Computed values

Formula  Space group  System  experimental value  Theory  Remark  Result
Ge3SiO8  #5  aluminum incorporated on the germanium sublattice (site 2 of 2), site fraction 1/6  -  GGA-PBEsol  -  substitution energy E_sub -0.76 eV
WC-type niobium nitride  -  -  volume 10.44 Å³/atom (diffraction)  PET-OMAD-S (machine-learned potential)  -  V/N 10.7 A^3/atom
zinc germanium arsenide (ZnGeAs2)  -  slab cut parallel to the (110) plane, roughly 8 Å in thickness, outermost As sites occupied by Bi  -  GGA-PBEsol  -  IP 4.32 eV
BeZnS2 (11-20)  #160  3.6-Å-thick slab  -  PET-OMat-S (machine-learned potential)  -  specific surface energy 0.29 J/m2
CoNiSi (100)  #62  9.8-Å-thick slab  -  GGA-PBEsol  -  density of electronic states g(E) within roughly 0.2 eV on either side of the Fermi level 0.953 states/eV per atom
TiVO4 (010)  #31  7.4-Å-thick slab  -  GGA-PBE  -  average distance from each atom to its closest neighbor 1.824 Å; slab thickness d between the centres of the outermost atoms 5.907 Å; minimum distance between any two atoms 1.699 Å
In4AlP5 (100)  #82  18.5-Å-thick slab  -  GGA-PBE  -  IP 4.40 eV
Nb4Si3C  #221  -  -  GGA-PBEsol  -  density of electronic states g(E) within roughly 0.4 eV on either side of the Fermi level 0.590 states/eV per atom
AlCu  P-6m2  neutral Cu vacancy, 36-atom cell, Cu-rich  -  GGA-PBE  -  ΔEf 0.57 eV
ZrTa2C3  #164  -  -  SCAN  -  density of electronic states g(E) within roughly 0.4 eV on either side of the Fermi level 0.278 states/eV per atom
OsSbSe (001)  #14  11.8-Å-thick slab  -  GGA-PBE  -  electron work function 4.62 eV
SnSiGe2  R3m  (11-20) surface, 6.2 Å film, hydrogen-capped  -  GGA-PBEsol  -  conduction band minimum below the vacuum level 3.43 eV
lutetium(III) selenide (Lu2Se3)  #71  -  -  PBE0@PBE  -  computed band gap 2.74 eV
NiH  -  (001) film, about 11 Å thick, with Co for the outermost Ni  -  GGA-PBEsol  -  computed band gap 0.00 eV
TaNbS4  #187  nitrogen incorporated on the sulfur sublattice (next to 3 Ta), site fraction 1/16  -  optB88-vdW  doubtful  density of electronic states g(E) within roughly 0.4 eV on either side of the Fermi level 0.663 states/eV per atom
Ga2O3  -  (100) film, about 12 Å thick, with Al for the outermost Ga  -  GGA-PBEsol  -  average distance from each atom to its closest neighbor 1.856 Å; separation of the outermost nuclei along the surface normal 9.875 Å; minimum distance d_min from a substitution site to any atom in the rest of the slab 1.810 Å
Rb2TeS  #143  bismuth incorporated on the tellurium sublattice (site 3 of 3), site fraction 1/9  -  GGA-PBE  -  total spin magnetic moment of the cell 1 μ_B; maximum site-projected spin moment 0.150 μ_B
AlGaP2  #115  -  -  WC  doubtful: it includes the strain energy of another functional's geometry  formation energy referenced to the F-43m phases of AlP and GaP 3.691 meV/atom
GeSi3 (100)  #31  H-passivated thin film, t = 11.6 Å  -  PET-OMAD-S (machine-learned potential)  -  γ (relative to bulk and molecular H2) 0.180 J/m2
perovskite potassium magnesium fluoride  -  -  -  GW (G0W0 from PBE)  -  computed band gap 11.28 eV
CrTiZrN3  #156  neutral antisite titanium on the chromium sublattice, relative to the pure elements, supercell of 24 atoms  -  PET-OMat-S (machine-learned potential)  -  ΔEf -2.35 eV
Cd2HgSeTe2  #156  -  -  GGA-PBEsol  -  ΔEf -0.34 eV/atom
bcc iron (001)  -  18.4-Å-thick slab  Fe (bcc, Im-3m): mean surface energy 2.1 J/m²  EAM (force field)  -  specific surface energy 1.79 J/m2
In5Ga2Sb7  #160  -  -  SevenNet-0 (machine-learned potential)  -  Voigt–Reuss–Hill shear modulus 12.70 GPa; aggregate Young's modulus Y (VRH) 34.18 GPa; C11 54.10 GPa; C12 28.45 GPa; C13 27.06 GPa; C33 58.49 GPa
Pb2CdS2Se (10-10)  #164  3.6-Å-thick slab  -  DFT-LDA  -  IP 4.57 eV
FeNiSi  #63  -  -  PET-OMat-S (machine-learned potential)  not the ground state  ΔEf -0.29 eV/atom
SnCO4  I-4  (100) surface, 9.7 Å film  -  GGA-PBE  -  average distance from each atom to its closest neighbor 1.505 Å; slab thickness d between the centres of the outermost atoms 8.941 Å; minimum distance between any two atoms 1.282 Å
nickel monoaluminide (NiAl)  #166  (10-10) surface plane, 6.2-Å-thick slab  -  GGA-PBEsol  -  specific surface energy 1.62 J/m2
Ge7C (11-20)  #156  3.8-Å-thick slab  -  r²SCAN  doubtful: it includes the strain energy of another functional's geometry  specific surface energy 0.58 J/m2
HfZrGeTiO8  #82  -  -  PBE0  doubtful: it includes the strain energy of another functional's geometry  formation energy referenced to the I-4 phases of HfZr2TiO8 and HfGe2TiO8 -58.54 meV/atom
GaAlN2  #156  neutral gallium-site vacancy, relative to the pure elements, supercell of 36 atoms  -  PET-OMat-S (machine-learned potential)  -  ΔEf 7.35 eV
TaNbC2 (11-20)  #187  6.1-Å-thick slab  -  GGA-PBE  -  density of electronic states g(E) within roughly 0.2 eV on either side of the Fermi level 0.450 states/eV per atom